First-principles data

Q: What does HSE06@PBE give for cuprite-type Ag2O(111) (Pn-3m, no. 224) (10.7 Å film)?
A: The theoretical Eg is 1.43 eV.
When bulk Ag2O (Pn-3m) is measured, the band gap is 1.4 eV (direct, approximate).

Q: What does B3LYP give for In3GaSe4 (P3m1, no. 156)?
A: The theoretical Eg is 1.46 eV.

Q: What does DFT-PBE give for CaMn2P2 (P-3m1, no. 164)?
A: The theoretical Eg is 0.00 eV.

Task: estimate the rev-vdW-DF2 result for InScAlN3 (Imm2, no. 44).
Answer: theoretical Eg 1.87 eV

Q: What does DFT-HSE06 give for an atomically thin sheet of Ge4H (with Cl for the outermost H)?
A: The theoretical Eg is 0.70 eV.

Task: estimate the DFT-PBEsol result for the (10-10) surface of wurtzite InSb (P63mc) (11.9 Å film).
Answer: theoretical Eg 0.56 eV
As measured, bulk InSb (sphalerite, F-43m) has a band gap of 0.17 eV (300 K, direct).

Task: estimate the HSE06@PBE result for GaAl3N4 (P3m1).
Answer: theoretical Eg 4.71 eV
In the lab, Al0.75Ga0.25N (alloy, wurtzite, P63mc) shows a band gap of 5.25 eV (film, 300 K, deep-UV photoluminescence).

Task: estimate the RPBE+D3 result for Li4Mg2AuGa(11-20) (R3m, no. 160) (4.6 Å film).
Answer: theoretical Eg 0.00 eV

Task: estimate the DFT-HSE06 result for the (100) surface of Sn2SSe (Pmn21) (4.1 Å film).
Answer: theoretical Eg 1.45 eV

Q: What does HSE06@PBE give for the (11-20) surface of NaTaN2 (R-3m) (4.7 Å film)?
A: The theoretical Eg is 1.73 eV.

Task: estimate the DFT-PBEsol result for a (11-20) film of BeSiP2 (about 11 Å thick (on the ordered crystal's own axes), with As for the outermost P).
Answer: theoretical Eg 0.16 eV

Q: What does DFT-HSE06 give for delafossite AgInO2 (R-3m)?
A: The theoretical Eg is 1.50 eV.
Experiment gives it a band gap of 1.92 eV (α, delafossite).

Task: estimate the PBE+rVV10L result for AlN(10-10) (5.4 Å film).
Answer: theoretical Eg 2.44 eV
When bulk AlN (P63mc) is measured, the band gap is 6.19 eV (7 K).

Task: estimate the DFT-r2SCAN result for beta-SrSi2(100) (6.6 Å film).
Answer: theoretical Eg 0.00 eV
Experiment gives bulk SrSi2 (SrSi2 type, P4332) a band gap of 0.04 eV (thermal gap from carrier density at 180-300 K, Hall carrier density).

Q: What does revPBE+D3(BJ) give for an atomically thin sheet of portlandite (CaH2O2) (1 layer)?
A: The theoretical Eg is 3.72 eV.

Task: estimate the DFT-HSE06 result for the (001) surface of rutile (TiO2) (8.8 Å film).
Answer: theoretical Eg 4.06 eV
When bulk TiO2 (rutile, P42/mnm) is measured, the band gap is 3.0 eV (direct).